At the PET-OMat-S (machine-learned potential) level, La substituting for Sr in SrPt2Zn3 (space group P6/mmm) (1 in 6) shows a substitution energy of -0.61 eV. At the HSE level, Ta substituting for Zr (Ta$_{Zr}$) in Pt$_{5}$ZrSb (space group P4/mmm) (1 in every 4 substituted) shows a density of states within about 0.4 eV of the Fermi energy of 0.420 states/eV per atom. According to rMS-RPBEl, the (100) surface of V2WCr3 (space group Cmmm) (8.3 Å film) has a calculated band-gap energy of 0.00 eV. At the r²SCAN level, ordered Hf$_{0.5}$Zr$_{1.5}$Pd (space group P4mm) shows a formation energy of -0.51 eV per atom. According to PET-OMat-S (machine-learned potential), Fe2Ni (space group Pnma) has a G$_{H}$ of 42.01 GPa, a VRH Young's modulus of 115.0 GPa, a ν$_{H}$ of 0.369, a polycrystalline longitudinal sound velocity of 4.954 km s⁻¹, a transverse sound velocity v$_{t}$ of the polycrystalline aggregate of 2.257 km s⁻¹ and a θ$_{D}$^el of 336.2 K. Measurements on Fe2Ni (alloy, Fm-3m) find a Debye temperature of 372.7 K (from elastic constants, from ultrasonic elastic constants at 298 K). According to HSE, Sr3Pt4Ge2 (space group C2/m) has a density of states within about 0.4 eV of the Fermi energy of 0.340 states/eV per atom. According to HSE, the PtMgLiSb(110) surface (space group F-43m) (thickness t = 9.1 Å) (remark: doubtful: it includes the strain energy of another functional's geometry) has a γ$_{surf}$ of 0.51 J/m2. According to r²SCAN, Hf substituting for Zr in ZrAgIn2 (space group P4/mmm) (1 in 8) has a lattice parameter a of 4.429 angstrom, a cell parameter along the c axis of 4.230 angstrom, an average nearest-neighbor distance at the 12-coordinate dopant site of 3.074 angstrom and a relative change in volume per atom of -0.236 %. According to HSE, the SnAg$_{2}$STe$_{2}$(100) surface (space group Cmc2$_{1}$) (thickness t = 6.6 Å) has an electron affinity (EA) of 4.11 eV. At the BLYP level, a neutral vacancy on the Al sublattice (V$_{Al}$) (next to 9 Al and 2 Mn) in Al$_{12}$CoMn (space group Amm2) (28-atom supercell) shows a density of states within about 0.4 eV of the Fermi energy of 0.367 states/eV per atom. According to r²SCAN, a neutral vacancy on the Zn sublattice (V$_{Zn}$) (5-fold site) in AlZn$_{3}$Pd$_{4}$Sr$_{2}$ (space group P-4m2) (30-atom supercell) has a mean outward NN displacement Δr around the defect of -0.034 angstrom and a maximum displacement of a host atom from its unrelaxed position of 0.372 angstrom. According to PET-MAD-S 1.6+D3(BJ) (machine-learned potential), TlFrCl$_{3}$ (space group Fm-3m) has a lowest zone-center optical phonon frequency (negative if imaginary) of -47.06 cm^-1. At the rev-vdW-DF2 level, Cd2HgSSe2 (space group Cmc21) (remark: doubtful: it includes the strain energy of another functional's geometry) shows a formation energy of -0.44 eV per atom. According to PET-OMat-S (machine-learned potential), CaCo2Sn2 (space group I4/mmm) has a volume per atom of 20.4 Å³ per atom. According to r²SCAN+SOC, Nb substituting for V in Zr2V3Cr (space group R-3m) (1 in 12) has a density of states within about 0.4 eV of the Fermi energy of 1.321 states/eV per atom. According to r²SCAN-L, a neutral Te-on-Se antisite (Te$_{Se}$) (next to 6 Sb) in ScSbSeTe$_{2}$ (space group C2/m) (30-atom supercell) has a density of states within about 0.4 eV of the Fermi energy of 0.208 states/eV per atom. According to HSE, Pb substituting for Si (Pb$_{Si}$) in wurtzite SiC (doped with 6.25% lead) has a calculated largest gap near E$_{F}$ of 3.193 eV and a calculated HOMO-LUMO gap of 3.193 eV. In the lab, undoped SiC (2H, P63mc) shows a band gap of 3.2 eV. At the r²SCAN level, Ga substituting for Zn (Ga$_{Zn}$) (site 1 of 2) in Zn$_{2}$Rh$_{4}$TiMg (space group P4/mmm) (1 in every 8 substituted) shows a lattice parameter a of 4.270 angstrom, a cell parameter along the c axis of 6.082 angstrom, an average nearest-neighbor distance at the 8-coordinate dopant site of 2.591 angstrom and a relative change in volume per atom of 0.034 %. At the HSE level, a (001) thin film of CuZrHfSi$_{4}$ (≈7-Å-thick layer with the outermost Cu substituted by Au, indices in the ordered crystal's lattice basis) (remark: doubtful) shows a density of states within about 0.2 eV of the Fermi energy of 0.433 states/eV per atom. According to r²SCAN, Zn$_{5}$Pd$_{6}$Y (space group Cmmm) has a formation energy of -0.63 eV per atom. According to LDA, the Cu$_{2}$Y$_{3}$Mg$_{4}$(001) surface (space group C2/m) (thickness t = 7.6 Å) (remark: doubtful: it includes the strain energy of another functional's geometry) has a γ$_{surf}$ of 0.89 J/m2. At the optB88-vdW level, the AuPtCa$_{2}$(110) surface (space group P2$_{1}$/m) (thickness t = 10.2 Å) (remark: doubtful: it includes the strain energy of another functional's geometry) shows a γ$_{surf}$ of 1.18 J/m2. According to HSE, the ZnIr$_{2}$Hf(110) surface (space group Fm-3m) (thickness t = 11.0 Å) has a calculated band-gap energy of 0.00 eV. At the HSE level, a (11-20) film of Ba2PdGe (about 9 Å thick (on the ordered crystal's own axes), with Au for the outermost Pd) (remark: doubtful: this k-mesh is coarse for a metal) shows a WF of 2.72 eV. According to r²SCAN, In15PdSb16 (space group I-43m) (remark: doubtful) has a maximum spin magnetic moment on a single atom of 0.000 μ_B. At the HSE level, Si substituting for S in zinc-blende ZnS (space group F-43m) (1 in 16) (remark: doubtful: it includes the strain energy of another functional's geometry) shows a substitution energy of 5.32 eV. According to MS0, Mo2Ru3Ni3 (space group P-6m2) has a density of states within about 0.4 eV of the Fermi energy of 0.783 states/eV per atom. At the PBEsol+DMFT level, Pt$_{3}$Co$_{2}$ (space group I4/mmm) shows a largest lasting magnetic moment of any d shell in the paramagnetic regime of 1.305 μ_B, a maximum instantaneous local moment of a d shell of 1.803 μ_B and a quasiparticle mass renormalisation of 2.640. At the r²SCAN+D3(BJ) level, Hg$_{2}$SO$_{4}$ (space group P2/c) shows a lattice parameter a of 6.336 angstrom, a b lattice parameter of 4.394 angstrom and a cell parameter along the c axis of 8.363 angstrom. Experimentally, Hg2SO4 (P2/c) has a = 6.28, b = 4.427, c = 8.367 Å (X-ray diffraction, on the paper's own axes). At the MACE-MPA-0 (machine-learned potential) level, a neutral vacancy on the O sublattice (V$_{O}$) in AlZr$_{3}$O (space group Cmcm) (30-atom supercell, elemental reference states) shows a ΔE$_{f}$ of 5.71 eV. According to r²SCAN, MoRh5Ga4 (space group P4/mmm) has a formation energy of -0.60 eV per atom. According to MS-B86bl, an atomically thin sheet of ordered PtSe$_{1.5}$Te$_{0.5}$ (space group P2$_{1}$/m) (3L) has a WF of 4.69 eV.